First-principles data

| crystal | space group | case | method | remark | maximum zone-center phonon frequency (no LO-TO splitting) [1/cm] | experimental value |
|---|---|---|---|---|---|---|
| trigonal HfSSe | P3m1, #156 | - | optB88-vdW | without LO-TO splitting | 299 | - |
| hexagonal TaNbN2 | P-6, #174 | - | PET-MAD-S 1.6 (machine-learned potential) | without LO-TO splitting | 681 | - |
| cubic Cs2MoZnF6 | Fm-3m, #225 | - | DFT-PBE | without LO-TO splitting | 558 | - |
| tetragonal In2AsP | P-4m2, #115 | - | DFT-PBEsol | without LO-TO splitting | 299 | - |
| Au4PdIn2Sn | Pmm2 | - | PET-OMat-S (machine-learned potential) | without LO-TO splitting | 152 | - |
| Hf3Si3N8 | R3 | - | PET-OMat-S (machine-learned potential) | without LO-TO splitting | 899 | - |
| Si2GeSn | Pmm2 | +3% biaxial strain in the (001) plane | DFT-PBEsol | without LO-TO splitting | 418 | - |
| cubic Li2WO4 | Fd-3m, #227 | +2.4% isotropic strain within the (001) plane | DFT-PBEsol | without LO-TO splitting | 920 | - |
| Cd2SnGeO6 | R3 | - | MACE-MPA-0 (machine-learned potential) | without LO-TO splitting | 610 | - |
| tetragonal VMnZn6 | P4/mmm, #123 | - | MACE-MPA-0 (machine-learned potential) | without LO-TO splitting | 232 | - |
| orthorhombic HfZrSi2O8 | C222, #21 | uniaxial [100] strain of -1% | DFT-PBE | without LO-TO splitting | 870 | unstrained HfZrSi2O8 (alloy, I41/amd): highest zone-centre phonon = 1014 cm⁻¹ (Raman spectroscopy) |
| RbK2Mn2F7 | I4/mmm | +1% biaxial strain in the (001) plane | DFT-r2SCAN | not the ground state; without LO-TO splitting | 416 | - |
| trigonal Mg6S5Se | P3m1, #156 | - | DFT-PBEsol | without LO-TO splitting | 407 | - |
| PbSiGe2 | P-4m2 | - | PET-OMat-S (machine-learned potential) | without LO-TO splitting | 331 | - |
| cubic InN | - | uniaxial [111] strain of +2% | DFT (LDA) | without LO-TO splitting | 462 | InN (F-43m): highest zone-centre phonon = 457 cm⁻¹ (film, Raman scattering) |
| tetragonal Pb2SSe | P4/mmm, #123 | - | DFT-PBEsol | without LO-TO splitting | 104 | - |